Calculated properties

Pb4Cd2Se5Te [P-3m1, #164], +0.75% biaxial strain in the (0001) plane / r²SCAN / wavenumber of the lowest-lying optical phonon at the Brillouin zone centre (negative if imaginary) 25.16 cm-1
SrCaNBr [P-3m1, #164], on the lattice of SrCaNI / PBEsol / static εr 20
MgTe [F-43m, #216] / LDA / theoretical E_gap 2.2 eV; vs observed: band gap = 3.67 eV (2 K)
SrSnF6 [Fm-3m, #225] / PBEsol / K0 56 GPa
VSn2Se6 [R-3, #148] / HSE06+D3(BJ) (remark: not the ground state; doubtful) / cell volume per atom 23 Å³ per atom
AgCuIn2Te4 [I-4, #82], at 4 GPa / PBE0 / cell volume per atom 30 Å³ per atom
VS2 [R-3m, #166] / r²SCAN+D3(BJ)-ATM / magnetic moment per atom 0.3 μB per atom
LaCo2B2 [I4/mmm], at 3 GPa / SG4 / near-Fermi-level density of states (DOS, window half-width ≈ 0.2 eV) 0.424 states/eV per atom / free-carrier plasma energy averaged over all directions 4.009 eV / intraband plasma frequency ωp (E ∥ ab) 3.592 eV / c-axis Drude plasma frequency 4.733 eV / ρ × λ (directional average) 13.45 10⁻¹⁶ Ω m² / ρλ perpendicular to the c-axis 16.23 10⁻¹⁶ Ω m²
Ga3AlP3N [Amm2, #38] / PET-OMAD-S (machine-learned potential) / cell volume per atom 17 Å³ per atom
Mg2NbPd3 [P4/mmm, #123] / HSE06 / near-Fermi-level density of states (DOS, window half-width ≈ 0.2 eV) 0.348 states/eV per atom / Hill-averaged shear modulus GH 62.74 GPa / Hill Young's modulus EH 161.7 GPa / stiffness matrix element C11 229.2 GPa / stiffness matrix element C12 63.54 GPa / stiffness matrix element C13 100.1 GPa
TiOsAl2 [F-43m, #216] / LAK / electron band mass 0.36 mₑ
InHCl [I4/mmm, #139], at 4 GPa / GW (G₀W₀@r²SCAN) / theoretical E_gap 3.8 eV
InAl3PAs3 [Pmm2, #25], at 8 GPa / WC / theoretical E_gap 1.0 eV
L21 MnIr2Al / HISS / magnetic moment per atom 1.1 μB per atom
Mg4ZnO5 [R-3m, #166], at 12 GPa / r²SCAN / relative volume change -5.852 %
BaPtAs2 [P2/m, #10] / MACE-MPA-0 (machine-learned potential) (remark: without LO-TO splitting) / highest phonon wavenumber at q = 0 (without LO–TO splitting) 204 cm-1
SiGe7 [P-4m2, #115], -1% uniaxial strain along [110] / PBEsol (remark: without LO-TO splitting) / highest phonon wavenumber at q = 0 (without LO–TO splitting) 391 cm-1
CaAu2AgZn2 [P-3m1, #164] / HSE06 / wavenumber of the lowest-lying optical phonon at the Brillouin zone centre (negative if imaginary) 55.03 cm-1
YScGaN3 [P3m1], +1.5% uniaxial strain along [1-100] / PET-OMat-S (machine-learned potential) / E(ε) − E(0) -0.212 meV per atom / axial stress under uniaxial loading (tensile positive) -0.740 GPa
MoO3 [P63, #173], +1.2% biaxial strain in the (10-10) plane / PBEsol / static εr 17; vs observed: unstrained MoO3 (phase not stated): static permittivity = 12 (77 K, at 10 kHz)
Ti5Pd [Cmmm], +3% uniaxial strain along [100] / r²SCAN / cell volume per atom 17 Å³ per atom
CuSn4 [Ccce, #68], -1% uniaxial strain along [010] / vdW-DF3-opt1 / theoretical E_gap 0.0 eV
Pb2Sn2Se2TeS [Cm, #8] / PBEsol / transverse wave speed cT in a polycrystalline solid 2.025 km/s / ΘD (elastic) 221.4 K
SrMgZnAl [F-43m, #216], at 1.5 GPa / WC / wavenumber of the lowest-lying optical phonon at the Brillouin zone centre (negative if imaginary) 113.5 cm-1